DFT results

1. Ag3PO4 (P-43n): PBEsol strong-absorption edge at α = 10 × 10⁴ cm⁻¹ 3.637 eV, reflectance (589 nm) 15.46 %, n(589 nm) 2.277, extinction coefficient at 589 nm 0.186, n(193 nm) 1.817, extinction coefficient at 193 nm 0.986 [lab value: refractive index = 1.975 (powder, at 589 nm, grain immersion in index oils)]
2. Mg2Sc2Pd3Pt9 (#8), ordering with Cm symmetry, 42% of pairs unlike: HISS D(E) averaged from about 0.4 eV below to about 0.4 eV above EF 0.581 states/eV per atom
3. dolomite CaMgC2O6, uniaxial [11-20] strain of -0.8%: PBEsol lowest Γ-point phonon frequency excluding acoustic modes (imaginary reported as negative) 145.2 cm-1, average ε∞ 2.820, n∞ (orientational average) 1.679 [lab value: unstrained CaMgC2O6 (dolomite, R-3): refractive index = 1.62 (single average value for birefringent mineral powder)]
4. Ga5H9 (#107), external pressure of 0.5 GPa: r2SCAN+D3(BJ) strong-absorption edge at α = 10 × 10⁴ cm⁻¹ 3.133 eV, reflectance (589 nm) 16.33 %, n(589 nm) 2.357, extinction coefficient at 589 nm 0.000, n(193 nm) 1.541, extinction coefficient at 193 nm 1.401
5. LaFeIrGa2 (I-4m2): MACE-MPA-0 (machine-learned potential) (remark: doubtful: it relaxed to a cell whose proportions differ from the given one's by over 8%) lowest Γ-point phonon frequency excluding acoustic modes (imaginary reported as negative) 48.90 cm-1
6. CrPd2Ag (#123), external pressure of 16 GPa: PBEsol+DMFT largest long-lived d-shell local moment in the paramagnetic state 4.108 μ_B, instantaneous d-shell moment (maximum over sites) 4.231 μ_B
7. Ga7P4Sb3 (#160), biaxial ε∥ = -0.75%, (11-20) plane: r²SCAN cell volume per atom 23.5 Å^3/atom
8. Ba3Au2Zn2P4 (#164), under biaxial strain of -3% in the (0001) plane, other dimensions fixed: optPBE-vdW (remark: doubtful) strain energy per atom 21.28 meV atom⁻¹
9. CoAgAl2 (#225), external pressure of 7.5 GPa: EAM (force field) cell volume per atom 13.9 Å^3/atom
10. VP4 (#15), biaxial ε∥ = +0.5%, (100) plane: PBEsol D(E) averaged from about 0.2 eV below to about 0.2 eV above EF 0.453 states/eV per atom, strain energy per atom 0.579 meV atom⁻¹, ⟨σ∥⟩ (tension positive) 1.232 GPa
11. Nb5W2 (R-3m): PBEsol D(E) averaged from about 0.2 eV below to about 0.2 eV above EF 0.966 states/eV per atom
12. C20H16Br4InS8Se8 (P-1), at 2 GPa: r2SCAN+D3(BJ) D(E) averaged from about 0.4 eV below to about 0.4 eV above EF 0.061 states/eV per atom
13. ordered Ga0.125Al0.875P0.25As0.75 (#6): PBEsol cell volume per atom 22.3 Å^3/atom
14. BaPdAs (#187): LAK formation energy -1.01 eV atom⁻¹
15. Ca2AgCuAs2 (#187): r²SCAN cell volume per atom 21.3 Å^3/atom
16. C14H10N4S4 (C2/m), -1.2% uniaxial strain along [001]: r2SCAN+D3(BJ) unit-cell parameter a 27.59 angstrom, cell parameter along the b axis 3.247 angstrom, unit cell dimension c 7.842 angstrom, density ρ 1.740 g/cc, mean nearest-neighbor separation 1.203 angstrom, shortest H–neighbor distance in the first coordination shell 1.022 angstrom